* NaCa2C6S2 (R3m, no. 160), spin-orbit: if heavy: r²SCAN electrical resistivity due to phonon scattering at 300 K in the direction of highest conductivity (r²SCAN plus any spin-orbit coupling correction) 6.82 micro-ohm cm, r2SCAN electrical resistivity anisotropy ratio (max/min, including any SOC correction) 544.88, phonon-limited resistivity at 77 K from the Ziman formula (r2SCAN, including any spin-orbit correction) 0.69 micro-ohm cm, d ln ρe-ph/dT at T = 300 K (r2SCAN, SOC-corrected where applicable) 0.685 % per K, r2SCAN Drude scattering time τ of electrons at 300 K, including any SOC correction 40.5 fs, Drude plasma frequency from r2SCAN, SOC-corrected where applicable 3.44 eV
* Ir2SnSb (Pmc21): the Boltzmann equation for a metal (on r2SCAN's electron-phonon coupling, with PBEsol's spin-orbit correction) electron mean free path λ at 300 K (r2SCAN, with any SOC correction) 13.1 nm, intrinsic (phonon-limited) resistivity ρ at 300 K 20.69 micro-ohm cm, r2SCAN square-wire resistivity ρ (w = 8 nm, T = 300 K, any SOC correction included) 23.2 micro-ohm cm, r2SCAN Drude scattering time τ of electrons at 300 K, including any SOC correction 18.9 fs, r2SCAN electrical resistivity anisotropy ratio (max/min, including any SOC correction) 3.85, electrical resistivity due to phonon scattering at 300 K in the direction of highest conductivity (r²SCAN plus any spin-orbit coupling correction) 11.18 micro-ohm cm
* Y-Zn-Sn compound YZnSn (P63/mmc, no. 194), (10-14) surface plane: r²SCAN work function 4.16 eV
* Mg-Pb compound Mg2Pb (P42/mnm, no. 136): HSE06 volume per atom 31.0 Å3/atom [expt.: Mg2Pb (Fm-3m): volume = 26.62 Å³/atom (diffraction)]